First-principles data

When CaS (Fm-3m) is measured, the volume is 23.03 Å³/atom (diffraction). Calculations on rock-salt CaS (Fm-3m) with DFT (PBEsol) yield a V/N of 22 A^3/atom.
Calculations on Cu$_5$Au$_4$Zn$_3$ (P321) with DFT (PBE) yield a V/N of 15 A^3/atom.
With DFT (PBE), we obtain for ordered NaTa$_{0.5}$Nb$_{0.5}$O$_3$ (R3) a V/N of 12 A^3/atom.
Calculations on ordered Sn$_{0.5}$Ge$_{0.5}$Sb$_2$TeS$_3$ (Cm) with DFT-LDA yield a V/N of 25 A^3/atom.
Calculations on LaY$_3$Al$_4$O$_{12}$ (Im$\bar{3}$m) with SevenNet-0 (machine-learned potential) yield a V/N of 10 A^3/atom.
With SevenNet-0 (machine-learned potential), we obtain for LaAu (Cmcm) a V/N of 28 A^3/atom.
Calculations on Nb$_6$CdIn (Pm$\bar{3}$) with vdW-DF-C09 yield a V/N of 18 A^3/atom.
Calculations on AsTe (P6$_3$/mmc) with DFT (PBEsol) yield a V/N of 25 A^3/atom.
Calculations on InGa2N3 (Cmc21) with PET-OMAD-S+D3(BJ) (machine-learned potential) yield a V/N of 12 A^3/atom.
Calculations on AlIn$_5$As$_6$ (Cm) with DFT (PBEsol) yield a V/N of 27 A^3/atom.
Calculations on FeNi$_4$ (Immm) with PET-OMat-S (machine-learned potential) yield a V/N of 11 A^3/atom.
With optB86b-vdW, we obtain for HfV$_2$H$_4$ (I4$_1$/a) a V/N of 8 A^3/atom.
With DFT (PBE), we obtain for AuCuSn$_8$ (C222) a V/N of 25 A^3/atom.
With DFT (PBEsol), we obtain for ordered Sn$_{0.25}$Si$_{0.75}$ (Pmn2$_1$) a V/N of 23 A^3/atom.
Experimentally, FeOCl (Pmmn) has a volume of 16.47 Å³/atom (diffraction). With rev-vdW-DF2, we obtain for FeOCl (Pmmn) a V/N of 16 A^3/atom.
With PBEsol+U, we obtain for V$_2$ON (P4/mmm) a V/N of 9 A^3/atom.
Experimentally, LiNbO3 (R3c) has a volume of 10.62 Å³/atom (293 K, diffraction). Calculations on ferroelectric LiNbO$_3$ with DFT (PBEsol) yield a V/N of 11 A^3/atom.
Experimentally, V2O3 (R-3c) has a volume of 9.88 Å³/atom (diffraction). Calculations on corundum V$_2$O$_3$ (R$\bar{3}$c) with PET-OMat-S (machine-learned potential) (remark: doubtful: it relaxed to a cell whose proportions differ from the given one's by over 8%) yield a V/N of 11 A^3/atom.
Experimentally, Zr2Ag (I4/mmm) has a volume of 21.08 Å³/atom (diffraction). Calculations on Zr$_2$Ag (I4/mmm) with DFT (PBE) yield a V/N of 21 A^3/atom.
Experiment gives TaC (Fm-3m) a volume of 11.04 Å³/atom (diffraction). With DFT (PBEsol), we obtain for rock-salt TaC a V/N of 11 A^3/atom.
Calculations on WMo4C5 (Amm2) with DFT (PBEsol) yield a V/N of 10 A^3/atom.
With PET-OMat-S (machine-learned potential), we obtain for CaNiZnP$_2$ (I$\bar{4}$m2) a V/N of 16 A^3/atom.
Calculations on Sn3SeTe2 (C2/m) with DFT (PBEsol) yield a V/N of 29 A^3/atom.
When PbSe (Fm-3m) is measured, the volume is 28.71 Å³/atom (diffraction). With DFT (r2SCAN), we obtain for rock-salt PbSe (Fm$\bar{3}$m) a V/N of 29 A^3/atom.